| crystal | symmetry | case | theory | remark | result | experiment |
|---|---|---|---|---|---|---|
| α-cristobalite SiO₂ | P4₁2₁2, No. 92 | uniaxial [001] strain of +2%, laterally clamped | DFT (PBEsol) | without LO-TO splitting | highest phonon wavenumber at q = 0 (without LO–TO splitting) 1193 cm^-1 | unstrained SiO2 (P41212): highest zone-centre phonon 1196 cm⁻¹ (powder, infrared spectroscopy) |
| CdHg3S2Se2 | P3m1 | - | Stillinger-Weber (force field) | - | V/N 26.5 Å³ per atom | - |
| La₂PbS₄ | I4̄2d, No. 122 | under uniaxial strain of -1.5% in the [110] direction | PET-MAD-S 1.6+D3(BJ) (machine-learned potential) | - | strain energy per atom 0.845 meV atom⁻¹; σ_uniaxial (tensile > 0) -0.834 GPa | - |
| Fe₂CoCu | P2/m, No. 10 | +3.6% (001) biaxial strain | CHGNet 0.3.0 (machine-learned potential) | - | V/N 12.0 Å³ per atom | - |
| SbBP2 | P3m1 | - | rev-vdW-DF2 | - | formation energy from the elements 0.25 eV per atom | - |
| CdHg₅Se₆ | Pm, No. 6 | - | DFT (PBE) | - | V/N 30.5 Å³ per atom | - |
| PbZn₄Se₅ | I4/mmm, No. 139 | at 4.5 gigapascals | DFT (PBE) | doubtful | DOS within ~0.2 eV of E_F 0.165 states/eV per atom | - |
| novgorodovaite (CaCH₂O₃Cl) | - | - | DFT (PBE) | - | V/N 12.3 Å³ per atom | volume 11.88 Å³/atom (diffraction) |
| ordered Sn₀.₇₅Ge₀.₂₅Se | I4/mmm, No. 139 | - | DFT-LDA | doubtful: the cells may differ in a second way, such as a distortion that only some of them made, so their differences needn't come from the stated change | energy relative to the P4/mmm ordering -1.168 meV atom⁻¹ | - |
| ferroelectric LiNbO₃ | R3c, No. 161 | under uniaxial strain of +1.6% in the [112̄0] direction | DFT (PBE) | - | calculated E_g^dir 3.485 eV | unstrained LiNbO3 (R3c): smallest direct gap 4.12 eV (optical absorption) |
| TaVMoC₂ | R3m, No. 160 | - | PET-OMAD-S (machine-learned potential) | - | c44 85.74 GPa; polycrystalline Poisson's ratio ν (Hill average) 0.314; speed of sound (longitudinal, polycrystalline) 6.234 km s⁻¹; transverse acoustic velocity v_T in polycrystalline form 3.244 km s⁻¹; Debye characteristic temperature from elastic data 482.4 K | - |
| TiNbSiGe | Pmm2 | +1% biaxial strain in the (001) plane | DFT (PBEsol) | - | DOS within ~0.2 eV of E_F 0.564 states/eV per atom; strain energy per atom 3.198 meV atom⁻¹; mean biaxial stress (tension positive) 3.330 GPa | - |